We ran DFT-PBE on MgZnSSe (space group P3m1) and found that its mean atomic volume is 23.4 Å3/atom. We ran DFT-PBE on NbTaLi2O6 (space group R3, No. 146) and found that its mean atomic volume is 10.9 Å3/atom. We ran PET-OMAD-S (machine-learned potential) on hcp Ag and found that its mean atomic volume is 16.6 Å3/atom. In experiments on it, the volume is 17.81 Å³/atom (diffraction). We ran DFT-PBE on PdCo2 (space group P-3m1) and found that its mean atomic volume is 12.6 Å3/atom.